Simulation summary

AgLi$_2$Br$_3$ (space group C2/m, No. 12) | DFT-PBE | average first-shell bond length around the Br site 2.766 Å
HgNd$_2$GeO$_6$ (space group P4/mmm, No. 123) | MACE-MPA-0 (machine-learned potential) | min. optical phonon freq. at Γ (imag. as negative) -283.5 cm^-1
Ni3Sn (space group Fm-3m) | DFT-PBEsol | electronic DOS in a window of about ±0.2 eV centered on the Fermi energy 0.679 states/eV per atom | average Fermi velocity 4.815 10⁵ m/s
Re$_3$B (space group Cmcm, No. 63), -0.75% (001) biaxial strain | DFT (r2SCAN) | maximum distance from Re to its first-shell neighbors 2.233 Å | lattice strain Δd/d$_0$ of the (001) planes 0.817 %
Ti4V3N7 (space group C2/m), +2% uniaxial strain along [100] | WC | electronic DOS in a window of about ±0.4 eV centered on the Fermi energy 0.506 states/eV per atom
Mo$_3$Si$_5$C$_8$ (space group P3m1, No. 156) | DFT-PBEsol | electronic DOS in a window of about ±0.4 eV centered on the Fermi energy 0.406 states/eV per atom
Sc3InN4 (space group Pm-3m), at 15 GPa | MACE-MPA-0 (machine-learned potential) | min. optical phonon freq. at Γ (imag. as negative) 171.5 cm^-1
Bi$_2$MnS$_4$, 2D form | RPBE | theoretical electronic band gap 0.90 eV
Al$_3$LaBa$_2$O$_9$ (space group P$\bar{3}$m1, No. 164) | DFT (LDA) | theoretical electronic band gap 0.00 eV
LiRuN (space group P63mc), +0.8% biaxial strain in the (0001) plane | SevenNet-0 (machine-learned potential) | min. optical phonon freq. at Γ (imag. as negative) 28.62 cm^-1
wurtzite AlN (space group P63mc), at 3 GPa | vdW-DF-C09 | volume per atom 10.4 Å³ per atom [experimental value: AlN (P63mc) at ambient pressure: volume 10.43 Å³/atom (diffraction)]
W$_4$N$_3$ (space group I4/mmm, No. 139) | DFT-PBE | electronic DOS in a window of about ±0.2 eV centered on the Fermi energy 0.682 states/eV per atom